We ran vdW-DF3-opt1 on trigonal Mg3HgO4 (magnesium mercury oxide) [#156] and found that its volume is 13.1 Å³/atom.
When tetragonal CaLa2SnN (calcium lanthanum tin nitride) [#123] is calculated with PBEsol, the volume is 24.8 Å³/atom.
We ran PBEsol on tetragonal Hf3Sc2Zn intermetallic [#123] and found that its volume is 20.5 Å³/atom.
When monoclinic Cu2Se2SiSrTe2 [#5] is calculated with vdW-DF3-opt2, the volume is 25.2 Å³/atom.
We ran PET-MAD-S 1.6 (machine-learned potential) on monoclinic Cu3Al5 intermetallic [#10] and found that its volume is 14.0 Å³/atom.
We ran MS1 on monoclinic GeS2Sr [#6] and found that its volume is 24.0 Å³/atom.
We ran EAM (force field) on hexagonal PdAg3 intermetallic [#194] and found that its volume is 16.5 Å³/atom.
We ran HSE06 on rhombohedral BaPdZn2 intermetallic [#166] (+2.4% biaxial strain parallel to (0001)) and found that its volume is 25.7 Å³/atom.
We ran PBEsol on orthorhombic BiGa2O8Sb [#65] and found that its volume is 11.3 Å³/atom.
We ran LDA on InZn3GaSe6 [R3m] and found that its volume is 23.0 Å³/atom.
We ran HSE06 on ST12 germanium and found that its volume is 20.8 Å³/atom. Measurements on it find a volume of 20.45 Å³/atom (diffraction).
When monoclinic AuAg2 intermetallic [#12] is calculated with OFR2, the volume is 16.9 Å³/atom.
We ran r2SCAN on monoclinic wolframite-type copper(II) tungstate (remark: not the ground state) and found that its volume is 10.9 Å³/atom. When CuWO4 (P-1) is measured, the volume is 11.02 Å³/atom (diffraction).
When rhombohedral Mg2Se2Te5Zn5 [#160] is calculated with PBEsol, the volume is 27.6 Å³/atom.
When RbKAgAs [P21/m] is calculated with rev-vdW-DF2, the volume is 31.4 Å³/atom.
When fergusonite LuNbO4 [C2/c] is calculated with PBEsol0+SOC, the volume is 11.5 Å³/atom.
We ran r2SCAN on orthorhombic B4GaP4Sb [#44] and found that its volume is 14.4 Å³/atom.
When orthorhombic Ba2Mg2Al5Ga intermetallic [#21] is calculated with PBEsol (remark: doubtful: it relaxed to a cell whose proportions differ from the given one's by over 8%), the volume is 24.2 Å³/atom.
When CaZnTe2 [P-31m] is calculated with LDA, the volume is 26.4 Å³/atom.
When Fe2AlB2 [Cmmm] is calculated with PBEsol (remark: doubtful: it relaxed to a cell whose proportions differ from the given one's by over 8%), the volume is 8.9 Å³/atom. In experiments on it, the volume is 9.28 Å³/atom (diffraction).
When orthorhombic Ta2TiNi6Al3 intermetallic [#71] is calculated with EAM (force field), the volume is 13.8 Å³/atom.
We ran r2SCAN on monoclinic Cd2OSe [#8] and found that its volume is 20.9 Å³/atom.
When tetragonal magnesium boronitride [#123] (P4/mmm symmetry prior to optimization) is calculated with WC, the volume is 10.9 Å³/atom. When Mg3BN3 (P63/mmc) is measured, the volume is 12.46 Å³/atom (diffraction).
We ran MS1 on orthorhombic TiTaCo2Si2 (titanium tantalum cobalt silicide) [#38] and found that its volume is 12.9 Å³/atom.